Calculations on Ag2O3 (space group Fdd2) with GGA-PBEsol yield a lattice parameter along the a axis of 10.44 Å, a b-axis lattice constant of 12.82 Å, a cell parameter along the c axis of 3.684 Å, a density ρ of 7.105 g/cc, an average nearest-neighbour interatomic distance of 1.978 Å and a shortest interatomic distance d_min of 1.956 Å. In the lab, it shows a = 10.49, b = 12.869, c = 3.664 Å (diffraction, on the paper's own axes) and a density of 7.084 g/cm³. With GGA-PBE, we obtain for orthorhombic ZrTiGe2Si2 (space group F222, no. 22) a lattice parameter along the a axis of 5.068 Å, a b-axis lattice constant of 8.679 Å, a cell parameter along the c axis of 8.936 Å, a density ρ of 5.755 g/cc, an average nearest-neighbour interatomic distance of 2.658 Å and a shortest interatomic distance d_min of 2.647 Å. With GGA-PBEsol, we obtain for sulfur substituting for chlorine (S_Cl) in monoclinic BaPCl (space group Cc, no. 9) (under -3% of biaxial strain in the (001) plane (on the ordered crystal's own axes), 25% S) a lattice parameter along the a axis of 8.905 Å, a b-axis lattice constant of 4.596 Å, an average distance from the dopant site to its nearest neighbor of 2.103 Å and a change in average atomic volume of 0.420 %. With GGA-PBE, we obtain for hexagonal close-packed Zn a lattice parameter along the a axis of 2.625 Å, a cell parameter along the c axis of 5.099 Å, a density ρ of 7.135 g/cc, an average nearest-neighbour interatomic distance of 2.625 Å and a shortest interatomic distance d_min of 2.625 Å. In the lab, Zn (P63/mmc) shows a = 2.66, c = 4.937 Å (hcp) and a density of 7.134 g/cm³ (near STP). With PBE+D3(BJ), we obtain for a substitutional chlorine impurity (Cl_Se) in trigonal Se (1 in 27) a lattice parameter along the a axis of 4.029 Å, a cell parameter along the c axis of 5.201 Å, an average bond length at the dopant site (2 nearest neighbors) of 2.845 Å and a change in average atomic volume of -0.689 %. Calculations on monoclinic GeSiO4 (space group C2, no. 5) with GGA-PBEsol yield a lattice parameter along the a axis of 12.46 Å, a b-axis lattice constant of 4.990 Å, a cell parameter along the c axis of 8.846 Å, a density ρ of 2.759 g/cc, an average nearest-neighbour interatomic distance of 1.667 Å and a β (conventional cell) of 133.9 degrees. With r²SCAN, we obtain for indium substituting for cadmium (In_Cd) in a sheet of CdBr2 (1 in 12) a lattice parameter along the a axis of 4.028 Å, a vertical distance between the top and bottom atoms of 3.195 Å, an average bond length at the dopant site (6 nearest neighbors) of 2.911 Å and a ΔA_atom/A_atom of 0.818 %. Calculations on Ni substituting for Pd in EuPd2 (space group Fd-3m) (25% Ni) with GGA-PBEsol yield a lattice parameter along the a axis of 7.545 Å, an average bond length at the dopant site (6 nearest neighbors) of 2.624 Å and a change in average atomic volume of -4.716 %. With r²SCAN, we obtain for Al2GeSiO7 (space group Cm) a lattice parameter along the a axis of 6.348 Å, a b-axis lattice constant of 7.811 Å, a cell parameter along the c axis of 4.915 Å and a β (conventional cell) of 109.8 degrees. Calculations on chlorine substituting for nitrogen (Cl_N) (next to 2 Hf and 4 Ti) in tetragonal Hf3TiC2N2 (space group P4mm, no. 99) (1 in 8) with GGA-PBE yield a lattice parameter along the a axis of 3.243 Å, a cell parameter along the c axis of 9.192 Å, an average bond length at the dopant site (6 nearest neighbors) of 2.528 Å and a change in average atomic volume of 3.096 %. With GGA-PBE, we obtain for bismuth substituting for cadmium (Bi_Cd) in tetragonal CdZnS2 (space group P-4m2, no. 115) (under -1.5% of biaxial strain in the (001) plane, 1 in 8) a lattice parameter along the a axis of 3.939 Å, a cell parameter along the c axis of 5.979 Å, an average bond length at the dopant site (4 nearest neighbors) of 2.766 Å and a change in average atomic volume of 2.128 %. Calculations on copper substituting for zinc (Cu_Zn) in CsCl-type YZn (1 in 16) with GGA-PBEsol yield a lattice parameter along the a axis of 3.510 Å, an average bond length at the dopant site (8 nearest neighbors) of 3.006 Å and a change in average atomic volume of -0.130 %. Calculations on gallium substituting for tin (Ga_Sn) in rhombohedral CaSnF6 (space group R-3, no. 148) (1 in 4) with GGA-PBE yield a lattice parameter along the a axis of 5.898 Å, a cell parameter along the c axis of 14.72 Å, an average bond length at the dopant site (6 nearest neighbors) of 1.919 Å and a change in average atomic volume of -0.451 %. Calculations on rhombohedral Hf3NbC4 (space group R-3m, no. 166) with r²SCAN yield a lattice parameter along the a axis of 3.250 Å and a cell parameter along the c axis of 31.87 Å. Calculations on tetragonal Mg3SeTe2 (space group I-4m2, no. 119) with r²SCAN yield a lattice parameter along the a axis of 4.458 Å and a cell parameter along the c axis of 18.73 Å. Calculations on monoclinic Zn6S5Se (space group Cm, no. 8) with GGA-PBE yield a lattice parameter along the a axis of 20.18 Å, a b-axis lattice constant of 3.883 Å and a cell parameter along the c axis of 6.727 Å.